NaH<sub>4</sub>N<sub>3</sub>C<sub>3</sub>O<sub>4</sub> (No. 2), +2% [001] uniaxial strain | PET-MAD-S 1.6+D3(BJ) (machine-learned potential) | volume per atom 9.6 Å³ per atom; vs observed: unstrained NaH4N3C3O4 (P-1): volume = 9.97 Å³/atom (296 K, diffraction)
InBi (P4/nmm) | PBE | volume per atom 31.0 Å³ per atom; vs observed: volume = 29.88 Å³/atom (diffraction)
Ge<sub>2</sub>NiRu (No. 26) | PET-OMat-S (machine-learned potential) | volume per atom 14.3 Å³ per atom
ordered SrS<sub>0.25</sub>Se<sub>0.75</sub> (No. 166), -0.5% [11-20] uniaxial strain | PBE | volume per atom 30.3 Å³ per atom